Computed values

HSE06 run on V₂W₃C₂N₃ [P3m1, trigonal], O-on-N substitution (next to 6 W), 1 in 12 finished: density of states within about 0.4 eV of the Fermi energy = 0.224 states/eV per atom
LDA run on W₂FeB₂ [P4/mbm, tetragonal], Se-on-B substitution, 1 in 12 (remark: doubtful: it includes the strain energy of another functional's geometry) finished: substitutional energy = 4.52 eV
optB86b-vdW run on Ba2AgO4 [I4/mmm], (001) surface, 19.3 Å film (remark: doubtful: it includes the strain energy of another functional's geometry) finished: surface energy per unit area = 0.65 J/m^2
HSE06 run on La₂YIn₃Te₆ [C2/m, monoclinic] finished: minimum atomic pair distance r_min = 3.108 Å
r2SCAN run on CoPtSn₈ [C222, orthorhombic] finished: crystallographic density Dx = 8.710 g/cm^3, ⟨dNN⟩ = 2.696 Å, lattice parameter along the a axis = 6.350 Å, b-axis length = 11.45 Å, c-axis lattice parameter = 6.311 Å, mean interatomic distance between platinum and its 8 nearest neighbouring atoms = 2.805 Å
HSE06 run on Au₅Ag [P4/mmm, tetragonal], neutral N interstitial, 24-atom cell finished: density of states within about 0.4 eV of the Fermi energy = 0.258 states/eV per atom
HSE06 run on PdTe2 [P-3m1], Re substituting for Pd, 1 in 9 (remark: doubtful: it includes the strain energy of another functional's geometry) finished: substitutional energy = 2.05 eV
HSE06 run on CoNiAs [P-62m, hexagonal], (10-10) slab, 20.8 Å film finished: workfunction = 4.87 eV
BEEF-vdW run on A-site-ordered perovskite SrFe₄Cu₃O₁₂, neutral O vacancy, 40-atom cell finished: density of states within about 0.4 eV of the Fermi energy = 0.499 states/eV per atom, spin polarization near the Fermi level = -20.69 %, total spin moment per cell = 23.89 μ_B, largest on-site spin moment = 3.038 μ_B
PBEsol run on ScAlInGaO₆ [R3, rhombohedral] finished: static εr = 15.1
PBEsol run on Sc₄CoNi₃ [P4/mmm, tetragonal] finished: lattice parameter along the a axis = 3.096 Å, c-axis lattice parameter = 12.56 Å
MS1 run on MgSnN₂ [I-42d, tetragonal], (1 1 0) slab, 3.4 Å film finished: calculated band gap Eg = 1.48 eV [measured: bulk MgSnN2 (alloy, Fm-3m): band gap = 2.3 eV]